{"compound": "Na2SrGeS4", "space_group": "R3c", "expt.": "volume = 23.15 Å³/atom (296 K, diffraction)", "method": "DFT-PBE", "mean atomic volume [Å³ per atom]": 24}
{"compound": "AlB2-type HfB2", "space_group": "No. 191", "expt.": "shear modulus = 228 GPa, Young's modulus = 500 GPa (AlB2 type), Poisson's ratio = 0.12 (298 K)", "method": "r2SCANh", "rigidity modulus μ of the isotropic aggregate [GPa]": 261, "isotropic Young's modulus [GPa]": 587, "orientation-averaged Poisson's ratio": 0.125, "C11 [GPa]": 637, "C12 [GPa]": 63.0, "C13 [GPa]": 121}
{"compound": "FeGe(OH)6", "space_group": "P1", "method": "DFT (LDA)", "ΔHf [eV/atom]": -1.4}
{"compound": "ZnCs2Ge3S8", "space_group": "No. 14", "method": "rev-vdW-DF2", "remark": "it relaxed far from the starting structure", "ΔHf [eV/atom]": -0.8}
{"compound": "PbBrF", "space_group": "P4/nmm", "expt.": "volume = 22.10 Å³/atom (diffraction)", "method": "BEEF-vdW", "mean atomic volume [Å³ per atom]": 25}
{"compound": "alpha-GaAsO4", "expt.": "volume = 13.61 Å³/atom (173 K, diffraction)", "method": "SCAN", "mean atomic volume [Å³ per atom]": 14}
{"compound": "inverse spinel In2MgS4", "space_group": "No. 74", "method": "PBE0", "rigidity modulus μ of the isotropic aggregate [GPa]": 29.8, "isotropic Young's modulus [GPa]": 79.0, "orientation-averaged Poisson's ratio": 0.327}
{"compound": "CeVO4", "space_group": "I41/amd", "method": "DFT-PBEsol", "rigidity modulus μ of the isotropic aggregate [GPa]": 43.0, "isotropic Young's modulus [GPa]": 115, "orientation-averaged Poisson's ratio": 0.342, "C11 [GPa]": 216, "C12 [GPa]": 37.3, "C13 [GPa]": 80.0}
{"compound": "monazite SmPO4", "expt.": "formation enthalpy = -1966 kJ/mol (monazite, powder, 298.15 K, high temperature drop solution calorimetry)", "method": "PBE0", "ΔHf [eV/atom]": -3.2}
{"compound": "Na", "space_group": "No. 229", "expt.": "shear modulus = 2.1 GPa (Voigt-Reuss-Hill average of measured elastic constants), Young's modulus = 6.8 GPa (bcc), Poisson's ratio = 0.34 (bcc, 298 K, annealed), C11 = 7.4 GPa (bcc, single crystal, 300 K, adiabatic), C12 = 6.1 GPa (single crystal, 300 K)", "method": "r2SCAN+D3", "rigidity modulus μ of the isotropic aggregate [GPa]": 3.12, "isotropic Young's modulus [GPa]": 8.31, "orientation-averaged Poisson's ratio": 0.332, "C11 [GPa]": 9.4, "C12 [GPa]": 7.6, "C13 [GPa]": 7.6}
{"compound": "double perovskite WMgBa2O6", "space_group": "No. 225", "expt.": "volume = 13.35 Å³/atom (diffraction)", "method": "DFT-HSE06", "mean atomic volume [Å³ per atom]": 13}
{"compound": "thortveitite-type Mn2P2O7", "method": "PBE+U", "spin moment per Mn atom [μ_B]": 4.27}
{"compound": "natrotantite (Ta4Na2O11)", "expt.": "volume = 11.99 Å³/atom (diffraction)", "method": "BLYP", "mean atomic volume [Å³ per atom]": 13}
{"compound": "CuBaSF", "space_group": "No. 129", "method": "revPBE", "ΔHf [eV/atom]": -2.0}
{"compound": "β-Pt3Nb", "expt.": "b = 5.537 Å (on the paper's own axes)", "method": "vdW-DF3-opt2", "a-axis lattice constant [angstrom]": 4.901, "b [angstrom]": 5.572, "c-axis length [angstrom]": 9.342, "angle β between lattice vectors a and c [degrees]": 100.69}
{"compound": "sigma-phase AlTa2", "method": "vdW-DF2", "mean atomic volume [Å³ per atom]": 18}